First-principles data

Nb3Ru2Cu (P4/mmm) | DFT-PBEsol (remark: doubtful: the cell is unstable against strain in DFT) | C11: 178.6 GPa | C12: 303.0 GPa | C13: 197.6 GPa | C33: 296.4 GPa | C44: 75.41 GPa
NaSbSe2 (R3m) | r2SCAN-L | formation energy: -0.66 eV per atom
LaGaSi (I41md) | DFT-PBEsol | volume: 21.6 Å³ per atom
indium nitride (InN), shear strain of +1.5% between the [1-100] and [0001] directions | rev-vdW-DF2 | lowest optical-branch frequency at the BZ center (negative for an imaginary mode): 79.59 1/cm
tungsten diselenide (WSe2) (R-3m) | r2SCAN+SOC | theoretical band gap: 0.00 eV; vs experimental value: WSe2 (P63/mmc): band gap 1.22 eV (indirect)
MgTiAuAg (F-43m) | rVV10 | C44: 64.36 GPa | polycrystalline Poisson's ratio ν (Hill average): 0.339 | longitudinal wave velocity of the polycrystalline aggregate: 4.173 km s⁻¹ | isotropic aggregate VS: 2.062 km s⁻¹ | Debye temperature ΘD from the average sound velocity: 263.8 K
RbAgS (P63/mmc) | r2SCAN0 | theoretical band gap: 2.26 eV
molybdenum phosphide (MoP) (P-6m2), shear strain of +3% between the [0001] and [11-20] directions | DFT-r2SCAN (remark: without LO-TO splitting) | highest phonon wavenumber at q = 0 (without LO–TO splitting): 431 1/cm; vs experimental value: unstrained MoP (P-6m2): highest zone-centre phonon 409 cm⁻¹ (single crystal, Raman at room temperature)
Zr4AuCu (I422) | WC | average DOS within approximately ±0.2 eV of the Fermi level: 1.358 states/eV per atom
W2MoGeC4 (P3m1), -0.5% biaxial strain parallel to (11-20) | DFT-r2SCAN | volume: 12.5 Å³ per atom
Ga2Al2PAs3 (R3m) | DFT-PBEsol | volume: 22.1 Å³ per atom
SrMgSi4 (P6/mmm) | PBEsol+D3 | formation energy: -0.19 eV per atom
CaY2AlO (P4/mmm) | LAK | average DOS within approximately ±0.2 eV of the Fermi level: 0.417 states/eV per atom
TiGeO4 (I-4m2) | rigid-ion Morse (force field) | volume: 10.8 Å³ per atom
Mn2Hg2SeTe3 (P3m1) | DFT-PBEsol (remark: not the ground state) | lowest optical-branch frequency at the BZ center (negative for an imaginary mode): 20.24 1/cm
LaIrIn5 (P4/mmm) | SCAN | volume: 23.8 Å³ per atom
Au2AgAl (P4/mmm) | DFT-HSE06 | formation energy: -0.25 eV per atom
MgCdZn2TeSe3 (Cm), +2.25% shear strain between [010] and [001] | DFT-PBEsol | lowest optical-branch frequency at the BZ center (negative for an imaginary mode): 52.26 1/cm
tellurium dioxide (TeO2) (C2) | DD-PBE0 | theoretical band gap: 4.34 eV; vs experimental value: TeO2 (α, P41212): optical gap 3.75 eV
GaAl3N4 (P3m1), +1.5% uniaxial strain along [0001], other dimensions held | DFT-HSE06 | theoretical minimum direct band gap: 4.528 eV; vs experimental value: Al0.75Ga0.25N (alloy, wurtzite, P63mc): band gap 5.25 eV (film, 300 K, deep-UV photoluminescence)
BaCo2Ge2 (I4/mmm) | BLYP (remark: without LO-TO splitting) | highest phonon wavenumber at q = 0 (without LO–TO splitting): 254 1/cm
CaAgRhH6 (F-43m) | DFT-HSE06 | theoretical minimum direct band gap: 4.646 eV
Cu2Al3 (P-3m1) | DFT (LDA) | volume: 14.2 Å³ per atom
silver aluminum sulfide (AgAlS2) (P3m1) | RPA@r2SCAN | formation energy: -0.97 eV per atom